First-principles data

crystal & symmetry & system & theory & volume [Å³/atom] & measured \\
\hline
GeSi5 & P3m1 & at 4 GPa & PET-MAD-S 1.6 (machine-learned potential) & 19.7 & - \\
Sr$_2$NbTiO$_6$ & P4/mmm, tetragonal & under uniaxial strain of -2% in the [001] direction & PBE & 12.7 & - \\
Te & C2/m, monoclinic & - & PBE+D3 & 31.9 & Te (P3221): volume 33.77 Å³/atom (diffraction) \\
NiAg$_9$Al$_2$ & P$\bar{3}$m1, trigonal & under 2.5 GPa & EAM (force field) & 16.7 & - \\
SiGe & Pmm2, orthorhombic & (001) in-plane biaxial strain of +1.6% & vdW-DF & 23.8 & - \\
RuCoAl$_2$ & P4/mmm, tetragonal & under 9 GPa & r2SCAN & 11.9 & - \\
CuGaS$_2$ & R3m, rhombohedral & - & PBE & 17.9 & CuGaS2 (I-42d): volume 18.75 Å³/atom (diffraction) \\
Ga3PSb2 & I-4m2 & - & PET-OMat-S (machine-learned potential) & 26.8 & - \\
KIn$_2$CP & P4mm, tetragonal & (110) in-plane biaxial strain of -2.25% & MACE-MPA-0 (machine-learned potential) & 26.0 & - \\
Zr$_2$N$_2$O & I4/mmm, tetragonal & - & SevenNet-l3i5 (machine-learned potential) & 18.3 & - \\
TiMoN$_2$ & P$\bar{6}$m2, hexagonal & - & PBEsol & 11.2 & - \\
HfCoPt2Si4 & Pm & - & PBE & 14.9 & - \\
tetragonal Ag$_2$HgI$_4$ & - & (001) in-plane biaxial strain of +2.4% & PBE & 41.1 & unstrained Ag2HgI4 (I-4): volume 36.01 Å³/atom (diffraction) \\
vacancy-ordered double perovskite K$_2$SnBr$_6$ & Fm$\bar{3}$m, cubic & under 2 GPa & MACE-MPA-0 (machine-learned potential) & 31.2 & - \\
InBN2 & P3m1 & - & PBEsol & 10.4 & - \\
Co$_2$AgPd & P$\bar{6}$m2, hexagonal & under uniaxial strain of +1.6% in the [1$\bar{1}$00] direction & PBE & 14.0 & - \\
LiFeC2O6 & R32 & -0.75% uniaxial strain along [0001] & PBE & 10.0 & - \\
Cs$_2$DyCuCl$_6$ & Fm$\bar{3}$m, cubic & - & SevenNet-l3i5 (machine-learned potential) & 29.2 & - \\
InGaN2 & P3m1 & P3m1 order with 25% unlike pairs & MACE-MPA-0+D3(BJ) (machine-learned potential) & 13.6 & - \\
SnGeSi$_4$N$_8$ & Pm, monoclinic & (001) in-plane biaxial strain of -1.5% & GFN1-xTB (tight binding) & 11.4 & - \\
B$_2$NP & P$\bar{6}$m2, hexagonal & under 1 GPa & PBE+D3(BJ) & 12.6 & - \\
2H-CuGaO$_2$ & P6$_3$/mmc, hexagonal & (0001) in-plane biaxial strain of -0.8% & MACE-MPA-0+D3(BJ) (machine-learned potential) & 11.0 & unstrained CuGaO2 (R-3m): volume 11.32 Å³/atom (diffraction) \\
Pt$_4$GeSi$_3$ & R3m, rhombohedral & - & PBE & 15.5 & - \\
LaPd$_2$Ge$_2$ & I4/mmm, tetragonal & under uniaxial strain of +3% in the [100] direction & r2SCAN & 19.7 & - \\
KCdWNbO$_6$ & F$\bar{4}$3m, cubic & - & PBE & 12.8 & - \\
HfTi$_2$VO$_8$ & P2, monoclinic & - & LDA & 11.5 & - \\
Mg$_2$SmNd & Fm$\bar{3}$m, cubic & - & PET-OMat-S (machine-learned potential) & 28.9 & - \\
TaNb$_3$C$_2$N$_2$ & I4/mmm, tetragonal & (001) in-plane biaxial strain of -1% & r2SCAN & 10.8 & - \\
Hf$_2$Zr$_3$O$_{10}$ & R$\bar{3}$m, rhombohedral & (0001) in-plane biaxial strain of +2% & SevenNet-l3i5 (machine-learned potential) & 11.4 & - \\
Sc2TaNbO8 & P2 & -2.25% uniaxial strain along [001] & PBEsol & 11.4 & - \\
HfTi3O8 & C2/m & - & PET-MAD-S 1.6 (machine-learned potential) & 10.9 & - \\
InGaO3 & R-3 & -0.8% uniaxial strain along [1-100] & PBEsol & 11.4 & unstrained InGaO3 (P63/mmc): volume 11.42 Å³/atom (diffraction) \\